Formula  Space group  Case  Theory  Remark  Result  measured
Ge<sub>5</sub>S<sub>2</sub>Se<sub>2</sub>Te  R3m, #160  (11-20) surface plane, d<sub>slab</sub> = 3.9 Å  r2SCAN meta-GGA  -  calculated direct gap E<sub>g</sub>,dir 1.227 eV  -
intermetallic TiPd<sub>6</sub>Bi  P4/mmm, #123  V<sub>Ti</sub><sup>×</sup>, supercell size: 32 atoms  r2SCAN meta-GGA  -  average displacement of first-nearest-neighbor atoms away from the defect site 0.016 Å; displacement d<sub>max</sub> of the most displaced host atom 0.118 Å  -
SnPtS2Se2  -  sheet  HISS+SOC  doubtful  IP 6.31 eV  -
Co2PtPdSi2  P4mm  Fe substituting for Co, 12.5% Fe  DFT (PBEsol)  -  electronic DOS in a window of about ±0.4 eV centered on the Fermi energy 0.789 states/eV per atom; electron spin polarization in an energy window around E<sub>F</sub> -21.05 %; net spin magnetization integrated over the cell 3.408 μB; maximum atom-resolved spin moment 1.992 μB  -
intermetallic HfNbAu  P4/nmm, #129  V<sub>Nb</sub><sup>×</sup>, supercell size: 24 atoms  r2SCAN meta-GGA  -  average displacement of first-nearest-neighbor atoms away from the defect site -0.006 Å; displacement d<sub>max</sub> of the most displaced host atom 0.063 Å  -
Ga2Al6N7P  P3m1  Zn substituting for Ga (next to 1 N), 12.5% Zn  HISS  -  electronic DOS in a window of about ±0.4 eV centered on the Fermi energy 0.020 states/eV per atom  -
TaIrSi (tantalum iridium silicide)  Pnma, #62  Pb<sub>Ta</sub>, substituted fraction x = 1/8  r2SCAN meta-GGA  -  cell length a 6.469 Å; lattice constant b 3.846 Å; c 7.271 Å; average of the 15 shortest interatomic distances from the doping site 3.036 Å; lattice volume change on a per-atom basis 2.757 %  -
CdAs<sub>2</sub> (cadmium arsenide)  I4<sub>1</sub>22, #98  -  DFT-LDA  -  calculated ε(lowest unoccupied) − ε(highest occupied) 0.088 eV  -
intermetallic BaSr<sub>8</sub>MgLa<sub>2</sub>  Imm2, #44  -  r2SCAN meta-GGA  -  mean atomic volume 49.6 A^3/atom  -
Hf<sub>3</sub>N<sub>4</sub> (hafnium nitride)  C2/m, #12  -  TPSSh  -  calculated maximum bandgap in the neighbourhood of the Fermi energy 1.648 eV; calculated ε(lowest unoccupied) − ε(highest occupied) 1.648 eV  Hf3N4 (I-43d): band gap = 1.8 eV (at an unstated temperature, by x-ray absorption and emission)
Mo2Pd10CuAg3  Amm2  -  r2SCAN meta-GGA  -  average distance from Cu to its 12 nearest neighbors 2.805 Å  -
MgHg2SSe2  Cmc21  (010) surface, 3.6 Å film  HSE12s  -  calculated energy gap 2.42 eV  -
MgCo<sub>2</sub>P<sub>2</sub> (magnesium cobalt phosphide)  Fmmm, #69  -  LDA (VWN)  -  electronic DOS in a window of about ±0.4 eV centered on the Fermi energy 0.555 states/eV per atom  -
Pb2Sb2O4ICl  Amm2  -  AM05  -  hole effective mass m<sub>h</sub>* harmonically averaged over directions 2.363 m_e; excess enthalpy over a mechanical mixture of Cmcm PbSbO<sub>2</sub>I and Cmcm PbSbO<sub>2</sub>Cl 13.57 meV/atom  -
K2UF6  P-62m  (10-10) surface, 5.7 Å film  r2SCAN meta-GGA  -  net magnetic moment μ 0.22 μB/atom  -
Sn<sub>2</sub>Si<sub>9</sub>C  P3m1, #156  P<sub>Si</sub> (site 6 of 9), substituted fraction x = 1/27  DFT-LDA  doubtful: it includes the strain energy of another functional's geometry  substitution energy 0.31 eV  -
Cd<sub>2</sub>SeTe  P-4m2, #115  Te<sub>i</sub><sup>×</sup>, 32-atom simulation cell, with respect to the elemental phases  MACE-MPA-0 (machine-learned potential)  -  E<sub>form</sub> 1.40 eV  -
Ni7Zn3  C2/m  (010) surface, 7.2 Å film  r2SCAN meta-GGA  doubtful  γ<sub>surf</sub> 2.10 J m⁻²  -
A15 Mo<sub>3</sub>Sn  -  Lu<sub>Sn</sub>, substituted fraction x = 1/8  r2SCAN+SOC  -  substitution energy 1.06 eV  -
CdHg4Se2Te3  I-4m2  -  Stillinger-Weber (force field)  -  mean atomic volume 31.5 A^3/atom  -
intermetallic CaZnSn  -  film, in (001) orientation,, approximately 8 Å thick, indexed in the ordered unit cell, with La on the outermost Ca sites  HISS+SOC  doubtful: this k-mesh is coarse for a metal  work function 2.47 eV  -
intermetallic Ag<sub>2</sub>Cu<sub>3</sub>Al<sub>2</sub>  P3m1, #156  In<sub>Al</sub> (site 3 of 4), 6.25% In-doped  DFT-LDA  -  electronic DOS in a window of about ±0.4 eV centered on the Fermi energy 0.257 states/eV per atom  -
Mg<sub>2</sub>Cd<sub>2</sub>S<sub>3</sub>Se  Cm, #8  V<sub>Mg</sub><sup>×</sup> (next to 3 S and 1 Se), supercell size: 32 atoms  DFT (PBEsol)  doubtful: the moment doesn't fit the electron count, so bands are partly filled on this k-mesh  calculated maximum bandgap in the neighbourhood of the Fermi energy 1.524 eV; calculated ε(lowest unoccupied) − ε(highest occupied) 0.000 eV  -
FeCr<sub>2</sub>Se<sub>4</sub> (iron chromium selenide)  C2/m, #12  (010) surface plane, d<sub>slab</sub> = 3.6 Å  HSE06 hybrid DFT  doubtful: it includes the strain energy of another functional's geometry  γ<sub>surf</sub> 0.54 J m⁻²  -
Li4Ba4BiSb3  I4mm  -  SevenNet-0 (machine-learned potential)  -  transverse sound velocity v<sub>t</sub> of the polycrystalline aggregate 1.750 km s⁻¹; Debye temperature Θ<sub>D</sub> from the average sound velocity 184.3 K  -
Mn  Pm-3n, #223  (001) surface plane, d<sub>slab</sub> = 11.5 Å  DFT (PBEsol)  doubtful  work function 3.88 eV  Mn (I-43m): work function = 3.8 eV (photoelectric)
MgNi<sub>2</sub>Si<sub>2</sub> (magnesium nickel silicide)  I4/mmm, #139  -  r2SCAN+rVV10  -  calculated energy gap 0.00 eV  -
intermetallic PtPd<sub>14</sub>Cu  Amm2, #38  -  r2SCAN meta-GGA  -  electronic DOS in a window of about ±0.4 eV centered on the Fermi energy 1.586 states/eV per atom  -
SrMgPt2Sn  I-4m2  (100) surface, 6.5 Å film  TM  -  calculated energy gap 0.00 eV  -
intermetallic SrPd<sub>3</sub>Au<sub>2</sub>  P6/mmm, #191  Sr<sub>i</sub><sup>×</sup>, supercell size: 36 atoms  DFT (PBEsol)  -  electronic DOS in a window of about ±0.4 eV centered on the Fermi energy 0.508 states/eV per atom  -
GaB<sub>7</sub>In<sub>4</sub>P<sub>8</sub>As<sub>4</sub>  Fmm2, #42  -  r2SCAN meta-GGA  -  excess enthalpy over a mechanical mixture of Pmm2 Ga<sub>2</sub>InP<sub>2</sub>As and Pmm2 B<sub>2</sub>InP<sub>2</sub>As 29.09 meV/atom  -
Cs<sub>2</sub>TlMnCl<sub>6</sub> (cesium thallium manganese chloride)  Fm-3m, #225  (110) surface plane, d<sub>slab</sub> = 7.5 Å  r2SCAN+rVV10  doubtful: it includes the strain energy of another functional's geometry  γ<sub>surf</sub> 0.27 J m⁻²  -